{"formula": "rock-salt ZrN", "case": "(110) face, 6.4 Å film", "xc": "DFT (PBE)", "density of states within about 0.2 eV of the Fermi level [states/eV per atom]": 0.455}
{"formula": "fcc Ni", "xc": "DFT (PBEsol)", "volume [Å³/atom]": 10.4, "expt.": "volume = 10.94 Å³/atom (293 K, diffraction)"}
{"formula": "orthorhombic C1 Ge3 Si2 Sn2", "sg": "Pmm2, orthorhombic", "xc": "DFT (PBE)", "density of states within about 0.4 eV of the Fermi level [states/eV per atom]": 0.125}
{"formula": "trigonal C1 La1 Li3 Se1", "sg": "P3m1, trigonal", "xc": "DFT (PBE)", "elastic Debye temperature [K]": 388.1}
{"formula": "tetragonal Cu2 Hg1 Se4 Si1", "sg": "I-4, tetragonal", "case": "Al_Si, 1 in 4", "xc": "SevenNet-l3i5 (machine-learned potential)", "substitution energy [eV]": -1.12}
{"formula": "trigonal Al1 Ga1 N2", "sg": "P3m1, trigonal", "case": "(11-20) face, 4.8 Å film", "xc": "HSE06@PBE", "calculated smallest direct gap [eV]": 2.716}
{"formula": "monoclinic Co1 Ge1 Ru1 Si1", "sg": "P2₁, monoclinic", "xc": "DFT-LDA", "density of states within about 0.2 eV of the Fermi level [states/eV per atom]": 0.707, "spin polarisation near the Fermi level [%]": -13.91, "largest spin moment on one atom [μB]": 0.495}
{"formula": "hexagonal Al1 O6 Sc1 Y2", "sg": "P-6m2, hexagonal", "case": "(11-20) face, 5.3 Å film", "xc": "r2SCAN+D3(BJ)", "electron affinity [eV]": 1.57}
{"formula": "orthorhombic As6 Bi1 Ga6 In2 P1", "sg": "Imm2, orthorhombic", "xc": "DFT (PBEsol)", "mean distance from P to its 4 nearest neighbours [Å]": 2.457}
{"formula": "S1 Se1 W1", "case": "S_W⁰ in a sheet, 36-atom cell, from the pure elements", "xc": "PET-OMat-S (machine-learned potential)", "formation energy [eV]": 5.65}
{"formula": "D019 MoCo3", "sg": "P63/mmc", "case": "(10-10) surface, 13.3 Å film", "xc": "PET-OMat-S (machine-learned potential)", "surface energy [J/m2]": 2.83}
{"formula": "C11b MoSi₂", "case": "(001) face, 15.7 Å film", "xc": "DFT (PBEsol)", "mean distance to the nearest neighbour [Å]": 2.556, "distance between the film's outermost nuclei [Å]": 14.13, "shortest distance between two atoms [Å]": 2.500}
{"formula": "BaSrNb2O6", "sg": "P4/mmm", "case": "neutral O vacancy (site 2 of 3), 30-atom cell", "xc": "DFT (PBE)", "mean outward shift of the defect site's first shell of neighbours [Å]": -0.049, "largest shift of a host atom [Å]": 0.090}
{"formula": "AlB2N2P", "sg": "Imm2", "case": "(100) surface, 7.7 Å film", "xc": "PBE+D3", "work function [eV]": 4.47}
{"formula": "4H-ZnS", "case": "V_S⁰ (site 1 of 2), under +2.4% of biaxial strain in the (0001) plane, 32-atom cell", "xc": "DFT (PBE)", "calculated widest gap near the Fermi level [eV]": 1.558, "calculated gap between filled and empty levels [eV]": 1.558, "expt.": "undoped ZnS (4H, P63mc): band gap = 3.85 eV"}
{"formula": "monoclinic Hg1 O3 Zn2", "sg": "Cm, monoclinic", "xc": "SevenNet-l3i5 (machine-learned potential)", "shear modulus (Hill average) [GPa]": 23.17, "Young's modulus (Hill average) [GPa]": 64.46, "highest zone-centre vibration of the computed cell [cm⁻¹]": 533.2, "Poisson's ratio (Hill average)": 0.391, "longitudinal speed of sound in a polycrystal [km/s]": 4.192, "transverse speed of sound in a polycrystal [km/s]": 1.774}
{"formula": "monoclinic Co1 Ir1", "sg": "C2/m, monoclinic", "xc": "MACE-MPA-0 (machine-learned potential)", "volume [Å³/atom]": 12.9}
{"formula": "Ag10SbPS8", "sg": "Cm", "xc": "SevenNet-0 (machine-learned potential)", "shear modulus (Hill average) [GPa]": 6.11, "Young's modulus (Hill average) [GPa]": 16.62, "highest zone-centre vibration of the computed cell [cm⁻¹]": 409.3, "energy of mixing from Ag5SbS4 and Ag5PS4 in the Cmc21 structure [meV/atom]": 0.938, "Poisson's ratio (Hill average)": 0.359, "longitudinal speed of sound in a polycrystal [km/s]": 2.255}
{"formula": "orthorhombic Ca1 F4 Mg1", "sg": "Cmmm, orthorhombic", "case": "Sb_Mg, 1 in 4", "xc": "LAK", "remark": "doubtful: it includes the strain energy of another functional's geometry", "substitution energy [eV]": 6.03}
{"formula": "trigonal B1 Ga1 N2", "sg": "P3m1, trigonal", "case": "(11-20) face, 7.2 Å film", "xc": "r2SCAN+rVV10", "electron affinity [eV]": 3.07}
{"formula": "orthorhombic Ge1 Si3", "sg": "Pmma, orthorhombic", "xc": "HSE06@PBE", "calculated band gap [eV]": 1.03}
{"formula": "trigonal Cd1 Mg1 S2", "sg": "P3m1, trigonal", "case": "(11-20) face, 8.1 Å film", "xc": "DFT-LDA", "calculated band gap [eV]": 2.45}
{"formula": "fcc Co", "xc": "rSCAN", "volume [Å³/atom]": 10.8, "expt.": "volume = 11.13 Å³/atom (291 K, diffraction)"}
{"formula": "Rh", "case": "(0001) slab, about 11 Å thick, with Co for the outermost Rh", "xc": "DFT (PBEsol)", "work function [eV]": 4.85}
{"formula": "Co5 Fe2", "case": "(100) slab, about 8 Å thick ({310} on the underlying cubic axes), with Ti for the outermost Fe", "xc": "DFT (PBE)", "remark": "doubtful", "magnetic moment [μB/atom]": 1.28}
{"formula": "WTiS2Te2", "sg": "P-6m2", "case": "Se substituting for Te, 1 in 8", "xc": "PBE+D3(BJ)", "substitution energy [eV]": -0.87}
{"formula": "monoclinic Al1 Ga5 N6", "sg": "Cm, monoclinic", "case": "V_N⁰ (site 6 of 6), 24-atom cell", "xc": "DFT (PBEsol)", "remark": "doubtful", "net spin moment of the cell [μB]": 0.286, "largest spin moment on one atom [μB]": 0.039}
{"formula": "orthorhombic Hf1 O4 Sn1", "sg": "Cmmm, orthorhombic", "xc": "SevenNet-l3i5 (machine-learned potential)", "volume [Å³/atom]": 12.7}
{"formula": "orthorhombic Al4 Ta1 Ti1", "sg": "Amm2, orthorhombic", "xc": "PET-OMAD-S (machine-learned potential)", "shear modulus (Hill average) [GPa]": 73.84, "Young's modulus (Hill average) [GPa]": 184.3, "Poisson's ratio (Hill average)": 0.248, "longitudinal speed of sound in a polycrystal [km/s]": 6.083, "transverse speed of sound in a polycrystal [km/s]": 3.521, "elastic Debye temperature [K]": 465.2}
{"formula": "rhombohedral Ag1 Cu3 Ru4", "sg": "R-3m, rhombohedral", "xc": "DFT (PBEsol)", "density [g/cm³]": 11.07, "mean distance to the nearest neighbour [Å]": 2.631, "lattice constant a [Å]": 5.262, "lattice constant c [Å]": 13.19, "mean distance from Cu to its 12 nearest neighbours [Å]": 2.651, "mean distance from Ag to its 12 nearest neighbours [Å]": 2.651}
{"formula": "rhombohedral Ga1 N2 Sc1", "sg": "R-3m, rhombohedral", "case": "(10-10) face, 4.5 Å film", "xc": "DFT (PBEsol)", "ionization potential [eV]": 3.11}
{"formula": "corundum-type In₂O₃", "sg": "R-3c, rhombohedral", "case": "(0001) face, 7.3 Å film", "xc": "PET-OMat-S (machine-learned potential)", "surface energy [J/m2]": 0.99}